Computed values

r2SCAN gives c-Zr3N4 in I-43d a volume of 11 Å³ per atom. As measured, it has a volume of 10.94 Å³/atom (diffraction).
r2SCAN gives a neutral missing oxygen atom (v(O)) in GaAsO4 in #13 (O-rich) a formation energy of 2.8 eV.
r2SCAN gives TaW7 in Im-3m a density of 18.94 g/cm³, an energy above competing phases of 2 meV/atom, a cohesive energy of 8.02 eV/atom and a states at Fermi level of 0.36 per eV per atom.
r2SCAN gives the (20-1) face of La2Mn3O9 in #12 (remark: may be polar) a surface energy of 1.3 J/m².
PBEsol gives the (203) face of Lu4Hf6Ga2N5 in #12 a surface energy of 1.9 J/m².
r2SCAN predicts that Na2Y4SnSe2S6 in #12 has a bulk modulus of 49 GPa.
r2SCAN gives Zr3Ru2OsB3 in #10 a bulk modulus of 240 GPa.
r2SCAN gives HfNi2Zn3 in P6/mmm a bulk modulus of 154 GPa.
r2SCAN+rVV10 predicts that the (114) face of CuGa3As2Te2 in #115 has a surface energy of 0.6 J/m².
r2SCAN predicts that the (131) face of BaIrAs2 in #63 has a surface energy of 0.7 J/m².
r2SCAN predicts that the (110) face of PtIn in #221 has a work function of 4.6 eV.
HSE06, as a correction to r2SCAN+rVV10 predicts that the (0001) face of beta-HfNBr has an ionisation energy by HSE06 at the most stable face of 6.73 eV and an electron affinity by HSE06 of 3.93 eV.